r2SCAN+rVV10 gives In4As3P (Pmm2) a bulk elastic modulus of 63 GPa.
DFT-PBEsol gives AlV3Ta2 (P63/mmc, No. 194) a bulk elastic modulus of 195 GPa.
DFT-r2SCAN predicts that InPt2Hf2Sb (I-42d, No. 122) has a bulk elastic modulus of 149 GPa.
r2SCAN+rVV10 gives VMg2BiO6 (Pnma, No. 62) a bulk elastic modulus of 92 GPa.
DFT-r2SCAN predicts that Hf3Ge2 (P4/mbm) has a bulk elastic modulus of 143 GPa.
DFT-r2SCAN gives MoWYO6 (P312, No. 149) a bulk elastic modulus of 162 GPa.
DFT-r2SCAN predicts that Al4Mg3C4S (P63/mmc, No. 194) has a bulk elastic modulus of 130 GPa.
r2SCAN+U predicts that Ni3ZnF8 (R-3, No. 148) has a bulk elastic modulus of 137 GPa.
DFT-r2SCAN predicts that Al2CdGeP4 (I-42m, No. 121) has a bulk elastic modulus of 83 GPa.
DFT-r2SCAN predicts that CdIn2GeN4 (Pmn21) has a bulk elastic modulus of 150 GPa.
DFT-r2SCAN gives Sc3C4 (P4/mcc, No. 124) a bulk elastic modulus of 146 GPa. In the lab, Sc3C4 (P4/mnc) shows a bulk modulus of 144 GPa.
r2SCAN+U predicts that MoCuBa2O6 (I4/mmm, No. 139) has a bulk elastic modulus of 130 GPa.